Calculated properties

formula  symmetry  system  functional  remark  volume [Å³/atom]  observed
Nb6TlIn  Pm-3  1 + 1 superlattice  PBEsol  -  18  -
Al2Pt2Co  No. 44  -  PET-OMat-S (machine-learned potential)  -  14  -
α-cristobalite SiO2  P41212  -  PBEsol  -  15  volume = 14.27 Å³/atom (diffraction)
GaAlZnLaGe  No. 99  SL with (m, n) = (2, 2)  r2SCAN  -  20  -
BiScBa2N6  No. 123  SL with (m, n) = (2, 2)  r²SCAN+SOC  -  16  -
CdMgTe2  No. 59  SL with (m, n) = (4, 4)  PBEsol  -  26  -
Cr2B3  No. 63  -  MACE-MPA-0 (machine-learned potential)  -  8  volume = 8.10 Å³/atom (diffraction)
U2SbAsSe2  P21/m  2 + 2 superlattice  r2SCAN  -  25  -
YLaC4  No. 123  SL with (m, n) = (1, 1)  LDA  -  15  -
HgAuCsTe2  No. 67  -  HSE06  -  39  -
TlInSb4  P6/mmm  1 + 1 superlattice  LDA  -  27  -
Al2PSb  No. 166  -  r²SCAN+D4  -  19  -
RhSrO  No. 131  -  SevenNet-l3i5 (machine-learned potential)  doubtful: it relaxed to a cell whose proportions differ from the given one's by over 8%  19  -
HfScN2  No. 123  -  r2SCAN  -  11  -
AlSc2  No. 194  -  MACE-MPA-0 (machine-learned potential)  -  21  -
chalcopyrite AgAlS2  I-42d  -  r2SCAN  doubtful: two programs disagree under PBEsol  21  volume = 20.80 Å³/atom (diffraction)